[HSE06@PBE] Al₃B₅N₈ (C2): calculated bandgap energy = 4.35 eV
[GW (G₀W₀@PBE)] ferroelectric orthorhombic hafnium dioxide: calculated bandgap energy = 5.93 eV; vs observed: HfO2 (phase not stated): band gap = 5.68 eV (approximate value)
[DFT-PBE] Ba₂CsAsBr₂ (P6̄m2), -0.75% isotropic strain within the (0001) plane: lowest zone-centre optic mode frequency (negative when imaginary) = 28.94 cm^-1
[HSE06@PBE] InCsCl₄ (P4₂/nmc), -2.25% isotropic strain within the (001) plane: calculated bandgap energy = 5.12 eV
[PBE+D3(BJ)] LiH₂N (P4̄2₁m): energy relative to the I4̄ phase = 15.89 meV atom⁻¹
[DFT (LDA)] WZ indium monophosphide: calculated direct band gap = 0.690 eV; vs observed: InP (P63mc): band gap = 1.42 eV (nanostructure, 300 K, photoluminescence)
[DFT-r2SCAN] Cu2ScAlO4 (C2/m): a-axis lattice constant = 11.46 angstrom, lattice parameter b = 3.030 angstrom, c lattice constant = 5.301 angstrom, D_calc = 4.800 g/cm^3, mean NN distance = 1.882 angstrom, β (conventional cell) = 98.57 deg
[PBEsol+D3(BJ)] ordered In₀.₅Ga₀.₅N (P4/mmm), P = 5 GPa (remark: doubtful): average DOS within approximately ±0.2 eV of the Fermi level = 0.088 states/eV per atom
[DFT-PBE] Pt₇IrSi₈ (Pm), (100) biaxial strain, ε_∥ = +3%, ε_⊥ = 0: calculated bandgap energy = 0.00 eV
[PET-OMAD-S (machine-learned potential)] Ru₃MoTi₂ (P4/mmm): ΔE_f = -0.42 eV/atom
[DFT-PBE] La2Ba2CuO6 (I4/mmm), on the lattice of Tl2Ba2CuO6: average DOS within approximately ±0.4 eV of the Fermi level = 0.130 states/eV per atom
[PET-OMat-S (machine-learned potential)] AgBiSe2 (P4/mmm): ΔE_f = -0.16 eV/atom; vs observed: AgBiSe2 (P-3m1): formation enthalpy = -0.244 eV/atom (298 K, EMF)
[GW (G₀W₀@PBE)] AlGaYN₃ (Cm): calculated direct band gap = 3.563 eV
[DFT-PBE] B₂NP (R3m), +2% isotropic strain within the (0001) plane: cell volume per atom = 9.2 A^3/atom
[HSE06@PBE] barium aluminum tantalate (Ba₂AlTaO₆) (P4/mmm), applied [100]–[001] shear of +3.6%: calculated bandgap energy = 2.79 eV
[DFT-PBEsol] ordered Cd₀.₅Zn₀.₅S (P3m1), [112̄0] axis strained by +3%, remaining dimensions unchanged: calculated bandgap energy = 1.10 eV